Simulation summary

Compound, Space group, System, Functional, Result, experiment
FeSi-type ruthenium monosilicide, -, "As_Si defect, 1-in-16 replacement", revTPSS, calculated largest eigenvalue gap in the neighborhood of the Fermi level 0.230 eV; calculated electronic gap between occupied and empty levels 0.000 eV, undoped RuSi (P213): band gap = 0.31 eV (activated resistivity)
Mg1 N4 Si2 Zn1, P2/m, -, PBE0, calculated VBM–CBM gap 4.41 eV, -